First-principles data

Q: What does PET-OMat-S (machine-learned potential) give for MgY4ScOs2 [R-3m] (at 1.5 GPa)?
A: The volume per atom is 22 Å³/atom.

Task: estimate the LDA result for Mo2SSe2Te [P3m1] (+1.5% biaxial strain in the (0001) plane).
Answer: theoretical band-gap energy 0.3 eV

Q: What does PBE+D3(BJ) give for 1T-PtSe₂ (+0.75% shear, axes [11̄00] and [0001])?
A: The lowest optical phonon frequency at Γ (imaginary shown as negative) is 160.0 cm^-1.

Q: What does PET-OMat-S+D3(BJ) (machine-learned potential) give for Ge5SiN8 [R-3m] (-3% biaxial strain in the (0001) plane)?
A: The volume per atom is 9 Å³/atom.

Q: What does PBE0@PBE give for SiZrO4 [Cmmm] (at 3 GPa)?
A: The theoretical smallest valence-to-conduction band gap at the same k-point is 4.220 eV.

Q: What does r2SCAN+D3(BJ)-ATM give for MoS₃SeW [P3m1] ((0001)-plane biaxial strain: +2%)?
A: The volume per atom is 19 Å³/atom.

Q: What does PBEsol give for O₆Si₂Ti [C222] (under uniaxial strain of +2% in the [100] direction)?
A: The theoretical band-gap energy is 4.3 eV.

Q: What does GW (G0W0 from PBE) give for B1 BrLi (under an applied pressure of 15 GPa)?
A: The theoretical smallest valence-to-conduction band gap at the same k-point is 8.271 eV.
Experimentally, BrLi (rock salt, Fm-3m) at ambient pressure has a band gap of 7.6 eV (mostly low-temperature values).

Q: What does PBE give for Ge [Ia-3]?
A: The volume per atom is 22 Å³/atom.
Experimentally, Ge (Fd-3m) has a volume of 22.63 Å³/atom (298 K, diffraction).

Q: What does LDA give for GaInN₂ [P4̄m2]?
A: The elastic stiffness coefficient c33 is 235.0 GPa and the elastic stiffness coefficient c44 is 109.6 GPa.

Q: What does PET-OMat-S (machine-learned potential) give for MoN₂Ti [P6̄m2] (under uniaxial strain of +1.2% in the [11̄00] direction)?
A: The E_strained − E_unstrained is 1.706 meV atom⁻¹ and the uniaxial stress σ (positive in tension) is 4.776 GPa.

Q: What does r2SCAN+D3(BJ) give for Hf₂Se₄SnTe₂ [P3m1]?
A: The theoretical band-gap energy is 0.0 eV.

Q: What does r2SCAN+rVV10 give for MoSSe₇W₃ [P3m1] (+2% biaxial (0001) strain at constant perpendicular cell length)?
A: The direction-averaged hole mass mh (harmonic mean) is 0.864 m₀.

Task: estimate the PBE result for AgNb₄ [I4/mmm].
Answer: theoretical band-gap energy 0.0 eV

Task: estimate the RPBE result for L12 Ir₃Nb.
Answer: DOS near EF (about ±0.2 eV) 0.403 states/eV per atom and mean magnitude of the group velocity on the Fermi surface 5.856 10⁵ m/s

Q: What does PBEsol give for Ge₉Si [I4̄m2] ((001)-plane biaxial strain: -2.4%)?
A: The theoretical band-gap energy is 0.2 eV.

Task: estimate the MACE-MPA-0 (machine-learned potential) result for Co₃Fe₃Mn₂ [Pmm2] (under uniaxial strain of +2.4% in the [100] direction).
Answer: volume per atom 11 Å³/atom

Q: What does SevenNet-l3i5+D3(BJ) (machine-learned potential) give for O₆PbSrTi₂ [Amm2]?
A: The B0 is 115 GPa.

Task: estimate the AM05 result for O₂Si [C2/c] ((010)-plane biaxial strain: -1.6%).
Answer: effective mass of electrons 0.56 m₀
In the lab, O2Si (amorphous) shows an electron mass of 0.5 m_e (film, tunnelling effective mass, thermally grown thin oxide, Fowler-Nordheim tunnelling).

Q: What does r²SCAN give for NiAs-type CrTe [P63/mmc] (-3% biaxial strain in the (0001) plane)?
A: The DOS near EF (about ±0.2 eV) is 0.467 states/eV per atom, the mean magnitude of the group velocity on the Fermi surface is 4.197 10⁵ m/s, the spin polarisation near the Fermi level is 35.80 % and the maximum atom-resolved spin moment is 3.718 μB.
When unstrained CrTe (NiAs type, P63/mmc) is measured, the ordered moment is 2.45 μB (for Cr).

Task: estimate the PBEsol result for a sheet of VO2.
Answer: average nearest-neighbor distance ⟨dNN⟩ 1.931 Å, vertical distance between the top and bottom atoms 2.006 Å, lattice parameter along the a axis 2.857 Å and average nearest-neighbor distance at the 3-coordinate O site 1.931 Å

Q: What does PET-MAD-S 1.6 (machine-learned potential) give for GaBNSb [Pmm2]?
A: The lowest optical phonon frequency at Γ (imaginary shown as negative) is -45.28 cm^-1.

Q: What does PBE+D4 give for Al₃AsP₂ [Imm2] (remark: without LO-TO splitting)?
A: The maximum zone-center phonon frequency (no LO-TO splitting) is 443 cm^-1.

Q: What does PBE+U give for EuGe₇Rh₃ [R3̄c]?
A: The maximum atom-resolved spin moment is 6.690 μB.